r²SCAN predicts that cubic Y₁₂Ni₆Au (Im-3, No. 204) has an average volume per atom of 24 Å3/atom.

r2SCAN+U gives FrVO(PO4) (P212121) an average volume per atom of 18 Å3/atom.

r2SCAN+rVV10 gives TlCuRhCl6 (C2) an average volume per atom of 26 Å3/atom.

r²SCAN gives La8Y2In (C2/m) an average volume per atom of 35 Å3/atom.

r2SCAN+rVV10 gives Cs4Hg3Br10 (I4/mmm) an average volume per atom of 36 Å3/atom.

r2SCAN+rVV10 predicts that Ta5NbTe12 (C2/m) has an average volume per atom of 27 Å3/atom.

As measured, Sr(NH2)2 (I41/amd) has a volume of 11.58 Å³/atom (diffraction). r²SCAN predicts that monoclinic Sr(NH₂)₂ (P2₁/c, No. 14) has an average volume per atom of 12 Å3/atom.

r²SCAN predicts that CaYCuTe2S (Cmcm) has an average volume per atom of 25 Å3/atom.

r2SCAN+rVV10 predicts that Tl2PdBr2Cl2 (Cmmm) has an average volume per atom of 31 Å3/atom.

r²SCAN predicts that Ba6Ga5O (R-3c) has an average volume per atom of 31 Å3/atom.

r²SCAN gives tetragonal RbYS₄ (P4/nbm, No. 125) an average volume per atom of 24 Å3/atom.

r2SCAN+rVV10 predicts that monoclinic TlCuSbTe₃ (P2₁/m, No. 11) has an average volume per atom of 30 Å3/atom.